Calculated properties

Calculations on a (100)-oriented TlK<sub>2</sub>PO<sub>4</sub> surface (Imm2) (film 5.7 angstroms in thickness) with r²SCAN+D4 yield a calculated energy band gap of 2.99 eV.
With LDA, we obtain for a (110)-oriented InV<sub>2</sub> surface (I4/mmm) (film 8.9 angstroms in thickness) a calculated energy band gap of 0.00 eV.
Calculations on an ultrathin sheet of SnZrSe<sub>4</sub> (Cmc2<sub>1</sub>) (2-layer slab) with GW (G₀W₀@r²SCAN) yield a calculated energy band gap of 1.56 eV.
With LDA, we obtain for an ultrathin sheet of SnCu<sub>2</sub>Cl<sub>6</sub> (R3) (4-layer slab) a calculated energy band gap of 0.53 eV.
Calculations on Cu<sub>5</sub>Rh (Pm) with r2SCAN yield a calculated energy band gap of 0.00 eV.
With r²SCAN+rVV10, we obtain for the (11-20) surface of MgZn3Te4 (P3m1) (6.5 Å film) a calculated energy band gap of 2.52 eV. In the lab, bulk MgZn3Te4 (alloy, F-43m) shows a band gap of 2.4 eV (UV-vis-NIR transmittance).
With HISS+SOC, we obtain for Zn<sub>2</sub>Pb<sub>3</sub>S<sub>2</sub>Te<sub>3</sub> (Cm) a calculated energy band gap of 1.08 eV.
Calculations on a (100)-oriented Au<sub>3</sub>SbBi<sub>2</sub> surface (Cmcm) (film 13.6 angstroms in thickness) with HSE06 yield a calculated energy band gap of 0.00 eV.
With HSE06+D3(BJ), we obtain for an ultrathin sheet of AlInTe<sub>3</sub> (R3m) (thickness 1 layer) a calculated energy band gap of 0.00 eV.
Calculations on a (110)-oriented PdRh<sub>8</sub> surface (I4/mmm) (film 11.4 angstroms in thickness) with PBEsol yield a calculated energy band gap of 0.00 eV.
With r2SCAN, we obtain for In<sub>2</sub>CuPd<sub>3</sub> (P4/mmm) a calculated energy band gap of 0.00 eV.
Calculations on a (110)-oriented Co<sub>4</sub>VTi<sub>3</sub> surface (P4/mmm) (film 6.2 angstroms in thickness) with PBEsol yield a calculated energy band gap of 0.00 eV.